Within DFT-PBE, hcp zirconium (+1.12% shear strain between [0001] and [1-100]) is found to have a calculated E$_{gap}$ of 0.0 eV. When unstrained Zr (hexagonal, P63/mmc) is measured, the band gap is 0 eV (a metal, no gap).
Pd in Fm-3m was studied in DFT (LDA), where its average volume per atom equals 14 Å^3/atom. Experimentally, Pd (Fm-3m) has a volume of 14.71 Å³/atom (diffraction).